Ti0.25Re0.75 (space group P63/mmc), random alloy by r²SCAN (remark: The cell didn't keep the structure that is given, since the atoms of one kind of site moved 0.42 Å together, its atoms lie 0.39 Å (rms) from their sites and it was strained by 11%, so its values are those of a distorted form) → mean atomic volume 15 Å³ per atom
In$_2$IrO$_6$ (space group P4$_2$/mnm) by r²SCAN → mean atomic volume 12 Å³ per atom
Ga$_3$O$_7$P (space group R3m) by r²SCAN → mean atomic volume 11 Å³ per atom; vs experiment: volume 11.06 Å³/atom (293 K, diffraction)
Pt0.65Mo0.35Se2 (space group P-3m1), random alloy by r2SCAN+rVV10 → mean atomic volume 22 Å³ per atom
Bi$_2$CsPd$_2$ (space group C2/m) by r2SCAN+rVV10 → mean atomic volume 31 Å³ per atom
(Cu$_x$P$_{1-x}$)$_2$O (x = 0.875) (space group Pn$\bar{3}$m), random alloy by r²SCAN (remark: The cell didn't keep the structure that is given, since its atoms moved up to 1.4 Å from their sites, so its values are those of a distorted form) → mean atomic volume 13 Å³ per atom
orthorhombic InLaO$_3$ by r²SCAN → mean atomic volume 14 Å³ per atom; vs experiment: volume 13.97 Å³/atom (295 K, diffraction)
CdGe$_x$Si$_{1-x}$As$_2$ (x = 0.625) (space group I$\bar{4}$2d), random alloy by r2SCAN+rVV10 → mean atomic volume 24 Å³ per atom
In$_2$O$_3$ (space group Pbcn) by r²SCAN → mean atomic volume 12 Å³ per atom; vs experiment: In2O3 (R-3c): volume 12.61 Å³/atom (diffraction)
Ru$_{1-x}$Ag$_x$ (x = 0.75) (space group P6$_3$/mmc), random alloy by r²SCAN → mean atomic volume 16 Å³ per atom
Bi$_4$Sb$_4$Te$_9$ (space group R$\bar{3}$m), random alloy by r2SCAN+rVV10 → mean atomic volume 34 Å³ per atom
ScHBrCl (space group P63mc) by r2SCAN+rVV10 → mean atomic volume 18 Å³ per atom
ZrGe$_x$Si$_{1-x}$O$_4$ (x = 0.9) (space group I4$_1$/a), random alloy by r²SCAN → mean atomic volume 10 Å³ per atom
Gd$_x$Ca$_{1-x}$TiO$_3$ (x = 0.625) (space group Pnma), random alloy by r2SCAN+U → mean atomic volume 12 Å³ per atom
CaO$_6$Sr$_2$Te (space group P2$_1$/c) by r²SCAN → mean atomic volume 14 Å³ per atom; vs experiment: volume 13.91 Å³/atom (diffraction)
PbSe$_{1-x}$S$_x$ (x = 0.111) (space group Fm$\bar{3}$m), random alloy by r2SCAN+rVV10 → mean atomic volume 29 Å³ per atom
Al$_2$OZr$_3$ (space group P4$_1$32) by r²SCAN → mean atomic volume 17 Å³ per atom
Rh$_x$Hf$_{1-x}$Sn (x = 0.25) (space group P2$_1$3), random alloy by r²SCAN → mean atomic volume 21 Å³ per atom
SrMo$_x$Ge$_{1-x}$O$_3$ (x = 0.25) (space group Pm$\bar{3}$m), random alloy by r2SCAN+U → mean atomic volume 12 Å³ per atom
Cd$_x$Mg$_{1-x}$Te (x = 0.629) (space group F$\bar{4}$3m), random alloy by r2SCAN+rVV10 → mean atomic volume 34 Å³ per atom
Si$_{1-x}$Ge$_x$ (x = 0.255) (space group Fd$\bar{3}$m), random alloy by r²SCAN → mean atomic volume 21 Å³ per atom
Ca$_5$O$_6$V (space group C2/m) by r2SCAN+U → mean atomic volume 13 Å³ per atom
CrF$_5$ (space group Pbcm) by r2SCAN+U+rVV10 → mean atomic volume 13 Å³ per atom
Au$_3$In$_{0.5}$Sc$_{0.5}$ (space group Pmmn), random alloy by r²SCAN → mean atomic volume 18 Å³ per atom